Simulation summary

DFT (r2SCAN) predicts that Na2InAlSeS3 (P1) has an E_f of -1.2 eV per atom.

N12 predicts that Cu2SnSiO6 (Pmm2) (remark: not the ground state) has a largest local spin magnetic moment μ_spin of 0.578 μ_B.

r2SCANh predicts that MgZnSnO4 (Imma) has a calculated E_gap of 3.7 eV.

DFT (LDA) gives Pt4Cu3 (R3) (remark: doubtful: it includes the strain energy of another functional's geometry) an E_f of -0.1 eV per atom.

PET-MAD-S 1.6+D3(BJ) (machine-learned potential) predicts that Ba2ZnSeO6 (Fm-3m) (ε_biax = +1.2% in the (001) plane) has an energy difference ΔE with respect to the unstrained lattice of 1.406 meV per atom and a mean in-plane stress (negative in compression) of 1.399 GPa.

GW (G0W0 from PBEsol) gives Be5CdTe6 (P31m) a calculated E_gap of 2.8 eV.

CHGNet 0.3.0 (machine-learned potential) gives HfSc3Co2 (Fmm2) a highest Γ-point phonon frequency of the simulation cell of 173.3 1/cm and an E_mix (ref. Sc2Co and Hf2Co, both I4/mcm) of 12.30 meV per atom.

DFT (r2SCAN) gives Hg2Pb2TeSe3 (Fmm2) an E_f of -0.3 eV per atom.

PET-OMat-S (machine-learned potential) predicts that scheelite-type YVO4 (I41/a) has a V/N of 12 Å³/atom. When YVO4 (I41/amd) is measured, the volume is 13.28 Å³/atom (diffraction).

LAK gives AlBN2 (Pmn21) (at 12 GPa) a calculated smallest direct gap of 5.681 eV.

DFT (PBEsol) predicts that anatase TiO2 (applied [001]–[100] shear of +1.5%) has an ε_∞ (isotropic average) of 6.662 and an orientationally averaged refractive index in the long-wavelength limit of 2.581. When unstrained TiO2 (anatase, I41/amd) is measured, the electronic permittivity is 6.25 (single crystal, from square of refractive index) and the refractive index is 2.55 (powder).

GW (G0W0 from r2SCAN) gives SnCd2Te3 (Pmn21) a calculated smallest direct gap of 2.209 eV.